Simulation summary

When tetragonal IrPtCoAl3 (P4mm) is calculated with PET-OMat-S (machine-learned potential), the volume per atom is 13 Å³/atom.
We ran DFT (PBE) on orthorhombic ordered In0.5Al0.5N (Pmn21) ((001) biaxial strain, ε = +1.5%) and found that its distance from In to its farthest first-shell neighbor is 2.216 Å and its strain perpendicular to the (001) plane is -1.066 %.
We ran r2SCAN meta-GGA on Cr3Co3Ir2 (P-6m2) (+0.8% biaxial strain in the (0001) plane) and found that its volume per atom is 12 Å³/atom.
When a sheet of ZrTiSn2S8 is calculated with DFT-LDA, the ionization energy is 6.7 eV.
We ran r2SCAN meta-GGA on Zr10AlGaSn6 (P-31m) and found that its formation energy is -0.7 eV/atom.
When tetragonal FeCoNi (I4mm) is calculated with MEAM (force field), the elastic modulus C44 is 84.79 GPa, the νH is 0.338, the polycrystalline longitudinal elastic wave velocity vl is 5.821 km/s, the shear sound speed (polycrystalline) is 2.880 km/s and the Debye temperature ΘD from the average sound velocity is 428.4 K. In experiments on FeCoNi (Fm-3m), the Poisson's ratio is 0.35 (polycrystal).
We ran PBE+D3(BJ) on MoPI (P-6m2) (at 6 GPa) and found that its volume change is -6.966 %.
We ran r2SCAN meta-GGA on hexagonal osmium (P63/mmc) and found that its volume per atom is 14 Å³/atom. As measured, Os (P63/mmc) has a volume of 13.99 Å³/atom (diffraction).
We ran DFT (PBE) on monoclinic ordered TiSi0.5Ge0.5 (C2/m) and found that its wavenumber of the lowest-lying optical phonon at the Brillouin zone centre (negative if imaginary) is 37.58 cm^-1.
When trigonal ScInYN3 (P-3m1) ((0001) biaxial strain, ε = +1.5%) is calculated with MACE-MPA-0+D3(BJ) (machine-learned potential), the volume per atom is 13 Å³/atom.
We ran RPBE on tetragonal HfSnO4 (P-4m2) and found that its calculated band gap is 1.5 eV.
When orthorhombic lanthanum(III) fluoride (Pnma) is calculated with r2SCAN+D3(BJ), the orientationally averaged effective hole mass (harmonic average) is 1.433 m_0.
We ran RPBE on tetragonal Ag2PbGeSe4 (I-4) and found that its formation energy is -0.3 eV/atom.
When tetragonal RuCoAs (P4/nmm) is calculated with PET-OMat-S (machine-learned potential), the bulk modulus is 205 GPa.
When orthorhombic WGa4 (Immm) is calculated with DFT (PBE), the volume per atom is 18 Å³/atom.
We ran DFT (PBEsol) on tetragonal Y3Si2F (P-4m2) and found that its formation energy is -1.2 eV/atom.
We ran r2SCAN meta-GGA on tetragonal ordered Ge0.5Si2.5N4 (I-4) (remark: without LO-TO splitting) and found that its highest optical phonon frequency at Γ is 956 cm^-1.
When monoclinic CdSnO2 (P21/m) is calculated with optB88-vdW, the calculated Eg^dir is 1.150 eV.
When FeCoCu (P3m1) is calculated with EAM (force field), the elastic modulus C44 is 38.45 GPa, the νH is 0.356, the polycrystalline longitudinal elastic wave velocity vl is 4.858 km/s, the shear sound speed (polycrystalline) is 2.297 km/s and the Debye temperature ΘD from the average sound velocity is 340.3 K.
We ran RPBE on rhombohedral Hf4WC5 (R-3m) (remark: doubtful: it includes the strain energy of another functional's geometry) and found that its formation energy is -0.8 eV/atom.
We ran DFT (PBEsol) on tetragonal TiFePd3Ni3 (P-4m2) (lattice fixed to that of MnFePd3Ni3) and found that its mean nearest-neighbor separation is 2.556 Å and its average distance from the Ti site to its 12 nearest neighbors is 2.652 Å.
When tetragonal ordered BaHf0.5Zr0.5O3 (P4/mmm) is calculated with DFT (PBEsol), the wavenumber of the lowest-lying optical phonon at the Brillouin zone centre (negative if imaginary) is 80.21 cm^-1, the ⟨ε∞⟩ is 4.830, the direction-averaged n(0) is 2.198 and the linear birefringence (e-ray index minus o-ray index) is -0.001.
We ran DFT (PBE) on triclinic ordered AlTa0.5Nb0.5N2O (P1) (-1.6% [100] uniaxial strain) and found that its volume per atom is 16 Å³/atom.
We ran r2SCAN meta-GGA on trigonal ordered Cd0.5Zn0.5S (P3m1) ((10-10) biaxial strain, ε = +1.2%) and found that its conduction-band effective mass is 0.18 m_0.
When HgMnSSe (R3m) (on the lattice of CdMnSSe) is calculated with DFT (PBEsol), the DOS near EF (about ±0.4 eV) is 0.508 states/eV per atom and the largest atomic spin magnetic moment is 3.576 μ_B.
We ran DFT (PBEsol) on CsCl-type rubidium chloride ((110) plane strained biaxially by +2.4%, remaining dimensions unchanged) and found that its static dielectric constant is 9. In experiments on unstrained RbCl (NaCl type, Fm-3m), the static permittivity is 5.
When palmierite-type Sr3P2O8 is calculated with PET-MAD-S 1.6 (machine-learned potential), the bulk modulus is 97 GPa. Measurements on it find a bulk modulus of 89.5 GPa (powder, room-temperature synchrotron XRD in multianvil press to 20 GPa).
When orthorhombic vanadium oxymonochloride (Pmmn) ((001) plane strained biaxially by -2.4%, remaining dimensions unchanged) is calculated with LAK, the net magnetic moment μ is 0.7 μB per atom.
When monoclinic ordered Hf0.5Zr0.25Ti0.25O2 (Cm) ((010) biaxial strain, ε = -1%) is calculated with r2SCAN meta-GGA, the distance from Ti to its farthest first-shell neighbor is 2.026 Å and the strain perpendicular to the (010) plane is 0.729 %.
We ran WC on ZnHgTe2 (P-4m2) (remark: doubtful: the gap is so narrow that the bands may be crossed or inverted) and found that its calculated Eg^dir is 0.113 eV.
We ran DFT (PBEsol) on monoclinic ordered Hf0.5Ti0.5NiSi2 (Pm) (+2% uniaxial deformation along [100], cell otherwise fixed) and found that its calculated band gap is 0.0 eV.
We ran DFT (PBEsol) on trigonal In5AlP3As3 (P3m1) (under +1.8% shear between [11-20] and [1-100]) and found that its mean nearest-neighbor separation is 2.534 Å, its minimum first-shell coordination distance d_min of P is 2.539 Å and its distance from P to its farthest first-shell neighbor is 2.561 Å.